At the r²SCAN level, SrPdGa₃ (Cmcm, no. 63) (uniaxially strained by +3% along [100]) shows a longest distance from Pd to its first shell of neighbours of 2.578 Å and a mean transverse strain of -0.855 %.
According to revPBE, Sn2GePb (I212121) has a computed band gap of 0.00 eV.
According to PBE, SmAgGa₃ (I-4m2, no. 119) has a volume of 20.7 Å³ per atom.
At the PBEsol level, Al₄As₃Sb (P3m1, no. 156) shows a hole mass (harmonic mean over directions) of 0.262 m_e, a shear modulus (Hill average) of 34.61 GPa, a Young's modulus (Hill average) of 88.40 GPa, an elastic constant C11 of 116.8 GPa and an elastic constant C12 of 45.08 GPa.
According to r²SCAN, MgZn₃O₄ (Pm, no. 6) (+1.5% isotropic strain within the (010) plane) has a lattice constant a of 5.656 Å, a lattice constant b of 3.188 Å, a lattice constant c of 10.86 Å, a density of 4.902 g/cm³, a mean distance to the nearest neighbour of 1.980 Å and a shortest distance from Mg to its first shell of neighbours of 1.965 Å.
At the PET-OMat-S (machine-learned potential) level, AuCuSn₂ (P-3m1, no. 164) shows a lowest optical phonon at the zone centre (negative if imaginary) of 75.48 cm⁻¹.
According to r²SCAN, Li₃Co₃MnO₈ (R-3m, no. 166) has a largest spin moment on one atom of 2.880 μB.
According to r²SCAN, AuAg₃In (R3m, no. 160) (+1.5% isotropic strain within the (0001) plane) (remark: doubtful) has an energy relative to the unstrained cell of 2.778 meV/atom.
According to PBEsol, LiScZn₂O₄ (P4/mmm, no. 123) has a density of states within about 0.4 eV of the Fermi level of 0.059 states/eV per atom.
According to PBE+U, Gd₃Fe₁₁Si₄ (P6/mmm, no. 191) has a largest spin moment on one atom of 7.050 μB.
According to r²SCAN, Al₃Ta₃N₈ (Pm, no. 6) (+1.5% isotropic strain within the (001) plane) has a mean electron mass of 1.09 electron masses.
At the WC level, Pb₂ZrSnO₆ (Fm-3m, no. 225) (cell parameters taken from Ba₂ZrSnO₆) shows a computed band gap of 2.34 eV.
At the PBEsol level, HfZrTiO₆ (P3m1, no. 156) shows a mean electron mass of 1.53 electron masses.
According to r²SCAN, YAl₃O₆ (R3, no. 146) (uniaxially strained by +0.8% along [0001]) has an energy relative to the unstrained cell of 0.496 meV/atom and a uniaxial stress, positive in tension of 2.401 GPa.
In the lab, unstrained InGaS3 (P61) shows a band gap of 2.73 eV (imaging spectroscopic ellipsometry). According to r²SCAN, InGaS3 (C2/m) (-0.5% biaxial strain in the (001) plane) has a computed smallest direct gap of 1.397 eV.
According to PET-OMat-S (machine-learned potential), HfZrN₂ (C2/m, no. 12) has a volume of 11.9 Å³ per atom.
According to PBEsol, a 2D sheet of SrHfTe₆ (+4% equibiaxial in-plane strain) has a density of states within about 0.2 eV of the Fermi level of 0.490 states/eV per atom, an energy relative to the unstrained cell of 38.67 meV/atom and a mean in-plane stress, positive in tension of 5.934 N/m.
At the HSE06@PBE level, GeSi₅C₆ (P31m, no. 157) shows a computed band gap of 3.28 eV.
At the r²SCAN level, Sr4V3O10 (C2/m) shows a largest spin moment on one atom of 1.060 μB.
At the PBEsol level, ZrAs₂ (Pnma, no. 62) (+1.5% isotropic strain within the (100) plane) shows a density of states within about 0.4 eV of the Fermi level of 0.207 states/eV per atom.
According to HSE06@PBE, GeSi₅N₈ (Pm, no. 6) has a computed band gap of 5.71 eV.
At the PBE+U level, LiV₂P₂O₈ (P2₁, no. 4) shows a volume of 11.4 Å³ per atom.
At the PBE level, a sheet of Sn3Se4S2 (-2% uniaxial strain in its plane, at right angles to a shortest lattice vector) shows a hole mass (harmonic mean over directions) of 0.398 m_e, an energy relative to the unstrained cell of 3.316 meV/atom and a uniaxial stress, positive in tension of -1.282 N/m.
At the PBE level, MnVO₄ (Pmn2₁, no. 31) shows a lattice constant a of 2.865 Å, a lattice constant b of 9.341 Å, a lattice constant c of 4.769 Å, a density of 4.421 g/cm³, a mean distance to the nearest neighbour of 1.895 Å and a shortest distance from V to its first shell of neighbours of 1.881 Å.